With SevenNet-l3i5 (machine-learned potential), we obtain for GeO8Si2Sn (space group Imm2) (+1.2% (100) biaxial strain) a volume per atom of 9.7 Å^3/atom.
With r²SCAN, we obtain for cubic perovskite BaMoO3 (space group Pm-3m) a N(E) within ~0.2 eV of EF of 0.381 states/eV per atom.
Calculations on rocksalt titanium mononitride (space group Fm-3m) with GGA-PBE yield a N(E) within ~0.2 eV of EF of 0.406 states/eV per atom, a mean Fermi speed of 7.284 10⁵ m/s, an orientationally averaged unscreened plasma frequency of 7.874 eV and a directionally averaged resistivity–mean free path product of 5.961 10⁻¹⁶ Ω m². Measurements on it find a plasma energy of 7 eV.
Calculations on Mn3PtTe4 (space group C2/m) (spins ferromagnetic) with WC yield a N(E) within ~0.4 eV of EF of 0.765 states/eV per atom, a spin polarization near EF of -25.98 % and a largest atomic spin magnetic moment of 3.351 Bohr magnetons.
With LDA, we obtain for face-centered cubic gold (at 2.5 GPa) a volume per atom of 16.3 Å^3/atom. When Au (Fm-3m) at ambient pressure is measured, the volume is 16.88 Å³/atom (293 K, diffraction).
Calculations on Mg3Zn2O5 (magnesium zinc oxide) (space group I4/mmm) (at 5 GPa) with LDA yield a calculated lowest direct bandgap of 3.689 eV.
Calculations on the Co-Rh-Al compound CoRh4Al5 (space group P4/m) with r²SCAN yield a calculated energy gap of 0.00 eV.
Calculations on cubic strontium stannate with GGA-PBEsol (remark: without LO-TO splitting) yield a highest-frequency Γ mode without LO–TO splitting of 691 cm⁻¹.